First-principles data

cesium sodium telluride (CsNaTe) [P4/nmm]
functional: r2SCAN+rVV10
formation enthalpy: -1.24 eV atom⁻¹

aluminum molybdenum fluoride (Al₂MoF₉) [P-3m1]
functional: r2SCAN+U
formation enthalpy: -3.49 eV atom⁻¹

Sc5Si3 [P63/mcm]
functional: r²SCAN
formation enthalpy: -0.81 eV atom⁻¹
expt.: formation enthalpy -719.1 kJ/mol (solute-solvent drop calorimetry at 1473 K)

8H-zinc sulphide [P6₃mc]
functional: r²SCAN
formation enthalpy: -0.98 eV atom⁻¹
expt.: ZnS (F-43m): formation enthalpy -206 kJ/mol (298 K, thermochemical tables)

Na3HoCl6 [P21/c]
functional: r2SCAN+rVV10
formation enthalpy: -2.37 eV atom⁻¹

potassium iron oxide (K₃FeO₃) [C2/m]
functional: r2SCAN+U
formation enthalpy: -1.64 eV atom⁻¹

lutetium titanate [C2/m]
functional: r²SCAN
formation enthalpy: -3.60 eV atom⁻¹

cesium sodium chromium fluoride (Cs₂NaCrF₆) [R-3m]
functional: r2SCAN+U
formation enthalpy: -3.14 eV atom⁻¹

MgMnTeO6 [P312]
functional: r2SCAN+U
formation enthalpy: -1.88 eV atom⁻¹

SrGe₂F₆ [C2/m]
functional: r2SCAN+rVV10
formation enthalpy: -2.91 eV atom⁻¹

lanthanum disulfide [Pnma]
functional: r²SCAN
formation enthalpy: -2.15 eV atom⁻¹
expt.: LaS2 (phase not stated): formation enthalpy -156.7 kcal/mol, or -2.265 eV/atom (298 K)

TaSrAsO₆ [P312]
functional: r²SCAN
formation enthalpy: -2.54 eV atom⁻¹